| crystal | symmetry | system | theory | volume [Å³/atom] | experiment |
|---|---|---|---|---|---|
| In3AlSb4 | Pmm2 | -0.75% biaxial strain in the (100) plane | SevenNet-0 (machine-learned potential) | 34.7 | - |
| TaW3N4 | Amm2, no. 38 | - | PET-OMAD-S (machine-learned potential) | 10.2 | - |
| Lu3Mn3Ga2Si | P-6, no. 174 | NSP calculation | PBEsol | 16.6 | Lu3Mn3Ga2Si (P-62m): volume = 18.78 Å³/atom (diffraction) |
| SnSiGe2 | R3m | - | PBEsol | 24.8 | - |
| Mg2SiO4 | Fd-3m, no. 227 | - | r2SCAN | 9.4 | volume = 9.36 Å³/atom (diffraction) |
| fluorite-type PtAl2 | Fm-3m | - | PBEsol | 17.3 | volume = 17.20 Å³/atom (diffraction) |
| SnPt2Se6 | P-3m1, no. 164 | biaxial ε∥ = +1%, (0001) plane | rev-vdW-DF2 | 22.5 | - |
| ordered In0.75Al0.25P | R3m, no. 160 | - | PBEsol | 24.1 | - |
| AuGaSn2O6 | R3, no. 146 | - | PBEsol | 12.0 | - |
| Pt4GeSi3 | Pm | - | PET-OMat-S (machine-learned potential) | 15.7 | - |
| Ba3HfSn2O9 | P4/mmm, no. 123 | uniaxial strain ε = -1% along [110] | PBEsol | 14.0 | - |
| Ta4WZrC6 | P3m1, no. 156 | - | PBE | 11.3 | - |
| HfGeSi4N8 | I-4 | +0.5% uniaxial strain along [001] | PBEsol | 10.7 | - |
| TmErCo12P7 | P-6, no. 174 | - | PBE | 11.9 | - |
| ZrO2 | Pnma | - | PBEsol | 21.0 | ZrO2 (P21/c): volume = 11.88 Å³/atom (diffraction) |
| GaBS2 | P-6m2, no. 187 | biaxial ε∥ = -2.4%, (0001) plane | rev-vdW-DF2 | 16.6 | - |
| Y2Sn2O5Se2 | I4/mmm, no. 139 | P = 4 GPa | PET-OMat-S+D3(BJ) (machine-learned potential) | 16.5 | - |
| PtCuAl4 | Cmmm, no. 65 | P = 12 GPa | PET-MAD-S 1.6 (machine-learned potential) | 15.3 | - |
| AlBN2 | Pm, no. 6 | biaxial ε∥ = -1.2%, (001) plane | rev-vdW-DF2 | 9.4 | - |
| Zr3Ge3N8 | R3, no. 146 | biaxial ε∥ = +1%, (0001) plane | r2SCAN | 13.0 | - |
| CrMoO6 | P2_1/m, no. 11 | biaxial ε∥ = -2.25%, (001) plane | rev-vdW-DF2 | 12.2 | - |
| Ce2Pt2CdPb | Cm, no. 8 | biaxial ε∥ = +3%, (001) plane | PBE | 25.7 | - |
| Hg2Zn3S4Se | R3m | - | PET-MAD-S 1.6 (machine-learned potential) | 22.6 | - |
| ordered Hf0.5Zr0.5O2 | Pmmn, no. 59 | uniaxial strain ε = -0.8% along [001] | PBE | 11.3 | - |
| Cs2AuCuO4 | Amm2 | - | SevenNet-0 (machine-learned potential) | 24.3 | - |
| tetragonal BaTiO3 | P4mm, no. 99 | biaxial ε∥ = -1.2%, (001) plane | RPBE | 14.0 | unstrained BaTiO3 (P4mm): volume = 12.85 Å³/atom (diffraction) |
| In3GaP4 | Amm2 | C2 order | MACE-MPA-0 (machine-learned potential) | 25.3 | - |
| W3Mo2Si10 | Fmmm | +1.5% uniaxial strain along [100] | PBEsol | 13.5 | - |
| Hf2ZrSnO8 | I-42m | - | PBE | 11.6 | - |
| L12 Cu3Pt | - | - | PBE | 13.0 | - |
| GeSi3 | R3m | -1% biaxial strain in the (0001) plane | GFN1-xTB (tight binding) | 22.2 | - |
| LiHTaNbO6 | R3 | - | SevenNet-0 (machine-learned potential) | 10.0 | - |